First-principles data

rhombohedral Cd5S4Se (No. 160) by r2SCAN meta-GGA -> calculated smallest direct gap 1.184 eV
monoclinic HfPtSe3Te (No. 6) by r²SCAN+rVV10 (remark: doubtful: the gap is so narrow that the bands may be crossed or inverted) -> calculated band gap 0.11 eV
ZnSiO3 (R3c) by GGA-PBEsol -> bulk modulus 249 GPa; vs observed: ZnSiO3 (ilmenite): bulk modulus 216 GPa (K' assumed 4, static compression XRD)
monoclinic Al2As5Ga4N (No. 6) by PET-OMat-S (machine-learned potential) -> longitudinal speed of sound in a polycrystal 5.100 km/s, transverse speed of sound in a polycrystal 2.933 km/s, elastic Debye temperature 351.4 K
cubic Hf (No. 225), (110) face, 4.7 Å thick film by GGA-PBE (remark: doubtful: it includes the strain energy of another functional's geometry) -> surface energy 1.92 J/m2
orthorhombic B4ThTi (No. 65), point defect C(B) (site 2 of 3), 6.25% C-doped by r2SCAN meta-GGA -> lattice constant a 7.514 Å, lattice constant b 9.667 Å, lattice constant c 3.726 Å, mean distance from the doped site to its 3 nearest neighbours 1.870 Å, change in volume per atom -1.321 %
GaAlNAs (R3m), (11-20) surface, 5.4 Å film by PBE+D3 -> electron affinity 4.68 eV
Y2BiSb3O8Br2 (I4mm) by MACE-MPA-0+D3(BJ) (machine-learned potential) -> volume 16.2 Å³/atom
trigonal Hf2SSe2Te (No. 156), neutral point defect Se(Te), calculated in a cell of 24 atoms by RPBE (remark: doubtful) -> density of states within about 0.4 eV of the Fermi level 0.112 states/eV per atom
Ga2TeSe, Sb substituting for Te in a sheet, under +0.5% of biaxial strain in its plane, 25% Sb by GGA-PBEsol (remark: doubtful) -> work function 5.62 eV
monoclinic Cu3Se2 (No. 8), neutral point defect V(Cu) (7-fold site), calculated in a cell of 30 atoms by r2SCAN meta-GGA -> mean outward shift of the defect site's first shell of neighbours -0.057 Å, largest shift of a host atom 0.082 Å
monoclinic MoReS4 (No. 8), sheet, 1 monolayer by vdW-DF-cx -> density of states within about 0.2 eV of the Fermi level 0.505 states/eV per atom
B1 MgO, neutral point defect V(Mg), O-rich case, periodic cell with 54 atoms by r²SCAN+rVV10 -> formation energy 3.24 eV
tetragonal CuSi2Zr (No. 129), point defect Ta(Zr), 12.5% Ta-doped by r2SCAN meta-GGA -> density of states within about 0.4 eV of the Fermi level 0.288 states/eV per atom
trigonal Pb3SSe2 (No. 164), (11-20) face, 4.3 Å thick film by GGA-PBE -> surface energy 0.18 J/m2
monoclinic As4Ba3Zn2 (No. 12), (010) face, 9.0 Å thick film by HSE06 hybrid DFT -> calculated band gap 0.54 eV
MnCo2Ni (Pmm2) by r²SCAN+rVV10 -> net magnetic moment 1.92 μB/atom
tetragonal GeS4Sn (No. 82) by GGA-PBEsol -> lattice constant a 5.692 Å, lattice constant c 9.419 Å, density 3.478 g/cm³, mean distance to the nearest neighbour 2.262 Å, mean distance from S to its 2 nearest neighbours 2.324 Å
trigonal GaInO6Sc2 (No. 164) by GGA-PBEsol -> volume 12.2 Å³/atom
trigonal HgMgSe2 (No. 156) by HSE06@PBE -> calculated widest gap near the Fermi level 1.289 eV, calculated gap between filled and empty levels 1.289 eV
Ca2F6Sr, (110) film, film thickness ~10 Å, {111}-oriented with respect to the parent cubic axes, Br in place of the outermost F by r2SCAN meta-GGA -> electron affinity 3.28 eV
trigonal MgSe2Zn (No. 156), point defect Cl(Se) (next to 1 Mg and 3 Zn), sublattice concentration 1/18 by PBE+D3(BJ) (remark: doubtful: it includes the strain energy of another functional's geometry) -> substitution energy 0.80 eV
Janus SSeSn, sheet, 3 ML by r²SCAN+D3(BJ) -> calculated band gap 0.92 eV; vs observed: SSeSn (alloy, P-3m1): band gap 1.59 eV (nanostructure, diffuse reflectance)
monoclinic PdSi2Ti (No. 11), (010) face, 5.3 Å thick film by GGA-PBE -> surface energy 1.36 J/m2